Calculated properties

Task: estimate the LAK result for rutile NiF$_2$.
Answer: theoretical min. direct gap 3.54 eV
When NiF2 (P42/mnm) is measured, the band gap is 9.0 eV.

Q: What does r²SCAN0 give for cubic AlP (on the r2SCAN structure)?
A: The theoretical min. direct gap is 5.21 eV.
When it is measured, the smallest direct gap is 3.63 eV (zincblende, at zone centre, extrapolated to 0 K).

Task: estimate the r²SCAN result for olivine-type Cd$_2$GeO$_4$.
Answer: theoretical min. direct gap 1.71 eV

Task: estimate the PBE0 result for brucite Mg(OH)2 (P-3m1).
Answer: volume per atom 8.2 Å3/atom
In the lab, it shows a volume of 8.15 Å³/atom (diffraction).

Q: What does r²SCAN+D3 give for Cs2AgBiCl6 double perovskite (Fm-3m)?
A: The bulk modulus is 30 GPa.

Task: estimate the PBE0 result for Nb$_6$K$_4$O$_{17}$ (Pna2$_1$).
Answer: volume per atom 15.6 Å3/atom
When it is measured, the volume is 15.55 Å³/atom (diffraction).

Q: What does r²SCANh give for monticellite (CaMgSiO4) (Pnma)?
A: The bulk modulus is 113 GPa.
In the lab, CaMgSiO4 (Pnma) shows a bulk modulus of 113 GPa (olivine, single crystal, 300 K, isothermal, K' fixed at 4, natural sample with minor Fe, high-pressure X-ray diffraction).

Q: What does r²SCAN+rVV10 give for ottemannite Sn2S3 (Pnma)?
A: The theoretical min. direct gap is 0.91 eV.